{"compound": "IrCoTi2Ge2", "space_group": "Pmc21", "method": "DFT (PBEsol)", "energy of formation [eV per atom]": -0.7}
{"compound": "SnO2", "space_group": "I4/m", "system": "+2.25% shear strain between [100] and [001]", "method": "HSE06@PBE", "computed band gap [eV]": 3.6, "measured": "unstrained SnO2 (rutile, P42/mnm): band gap 3.8 eV (powder, UV-vis-NIR diffuse reflectance)"}
{"compound": "Pb4SnCGe4", "space_group": "I-4m2", "method": "hybrid DFT (HSE06)", "computed band gap [eV]": 0.0}
{"compound": "Sr4Ag6AlGa", "space_group": "Fmm2", "method": "HISS", "computed band gap [eV]": 0.0}
{"compound": "SiO2", "space_group": "P42/mnm", "system": "on the lattice of GeO2", "method": "B3PW91", "computed band gap [eV]": 4.6, "measured": "unstrained SiO2 (hexagonal, P3121): band gap 8.9 eV (direct)"}
{"compound": "BeCd5Se4Te2", "space_group": "P3m1", "method": "SOGGA", "volume [Å³ per atom]": 28}
{"compound": "Ru5WSi4", "space_group": "P4/mmm", "method": "MS-B86bl", "volume [Å³ per atom]": 13}
{"compound": "Cd5MgSe4Te2", "space_group": "P3m1", "method": "SOGGA", "bulk modulus [GPa]": 48}
{"compound": "Al6Ni5", "space_group": "Immm", "method": "DFT (PBEsol)", "volume [Å³ per atom]": 12}
{"compound": "CrNb3N3", "space_group": "Immm", "method": "DFT (r2SCAN)", "density of states within about 0.2 eV of the Fermi level [states/eV per atom]": 0.437, "spin polarisation near the Fermi level [%]": 20.84, "largest spin moment on one atom [μB]": 2.019}
{"compound": "Sr2RuFeO6", "space_group": "C2/m", "method": "hybrid DFT (HSE06)", "net moment [μB per atom]": 0.8}
{"compound": "Sn2Cd2STe3", "space_group": "P4mm", "method": "LAK", "volume [Å³ per atom]": 32}
{"compound": "FeNi6Sb", "space_group": "P4/mmm", "method": "DFT (LDA)", "remark": "doubtful: it includes the strain energy of another functional's geometry", "energy of formation [eV per atom]": -0.1}
{"compound": "PdS2", "space_group": "Pnnm", "method": "DFT (r2SCAN)", "longest distance from S to its first shell of neighbours [Å]": 2.023}
{"compound": "Ag5Cu", "space_group": "Cmmm", "system": "biaxially strained by +1.5% in the (001) plane", "method": "SevenNet-l3i5 (machine-learned potential)", "energy relative to the unstrained cell [meV/atom]": 1.517, "mean in-plane stress, positive in tension [GPa]": 0.884}
{"compound": "Al2NiRu2", "space_group": "I4mm", "method": "v2-sregTM", "computed band gap [eV]": 0.0}
{"compound": "Al3Sr3Si2SbO14", "space_group": "P321", "method": "DFT (LDA)", "remark": "doubtful", "hole mass (harmonic mean over directions) [m_e]": 4.661}
{"compound": "TlCu2BSe4", "space_group": "Ama2", "method": "DFT (r2SCAN)", "volume [Å³ per atom]": 21}
{"compound": "Sn5Ru6P", "space_group": "Immm", "method": "hybrid DFT (HSE06)", "computed band gap [eV]": 0.0}
{"compound": "Al5Mo", "space_group": "R-3c", "method": "SCAN", "remark": "doubtful: it includes the strain energy of another functional's geometry", "energy of formation [eV per atom]": -0.3}
{"compound": "Cr2Sc2CSi2", "space_group": "C2/m", "system": "at 16 GPa", "method": "MACE-MPA-0 (machine-learned potential)", "volume [Å³ per atom]": 13}
{"compound": "Mn2B", "space_group": "I4/mcm", "system": "under uniaxial strain of +1.5% in the [100] direction", "method": "PET-OMAD-S (machine-learned potential)", "energy relative to the unstrained cell [meV/atom]": 2.333, "uniaxial stress, positive in tension [GPa]": 5.808}
{"compound": "Bi2Ca5O2", "space_group": "P4/mmm", "method": "DFT (r2SCAN)", "energy of formation [eV per atom]": -2.0}
{"compound": "InScN2", "space_group": "P3m1", "method": "SevenNet-l3i5 (machine-learned potential)", "volume [Å³ per atom]": 15}
{"compound": "Ag4Cd2SiGeS8", "space_group": "Pm", "system": "+2% biaxial strain in the (001) plane", "method": "DFT (r2SCAN)", "mean electron mass [electron masses]": 0.19}
{"compound": "Mo3TiS2Se4Te2", "space_group": "P3m1", "method": "rev-vdW-DF2", "volume [Å³ per atom]": 21}
{"compound": "IrBaK2O4", "space_group": "I-4m2", "system": "biaxially strained by -2% in the (001) plane", "method": "optB88-vdW", "net moment [μB per atom]": 0.0}
{"compound": "AlGa2As2P", "space_group": "Imm2", "method": "PET-MAD-S 1.6 (machine-learned potential)", "bulk modulus [GPa]": 70}
{"compound": "RuTiBa4O8", "space_group": "Cmmm", "system": "under uniaxial strain of -1% in the [010] direction", "method": "v2-sregTM", "largest spin moment on one atom [μB]": 1.342}
{"compound": "Zr4Rh4SbAs3", "space_group": "P-43m", "system": "-0.75% uniaxial strain along [001]", "method": "hybrid DFT (HSE06)", "remark": "doubtful", "mean electron mass [electron masses]": 0.32}
{"compound": "NpLi4O5", "space_group": "I4/m", "method": "SevenNet-0 (machine-learned potential)", "shear modulus (Hill average) [GPa]": 46.09, "Young's modulus (Hill average) [GPa]": 116.5, "elastic constant C11 [GPa]": 126.0, "elastic constant C12 [GPa]": 52.63, "elastic constant C13 [GPa]": 51.05, "elastic constant C33 [GPa]": 189.5}
{"compound": "RbReO4", "space_group": "I41/a", "system": "+2% biaxial strain in the (100) plane", "method": "hybrid DFT (HSE06)", "computed band gap [eV]": 5.8}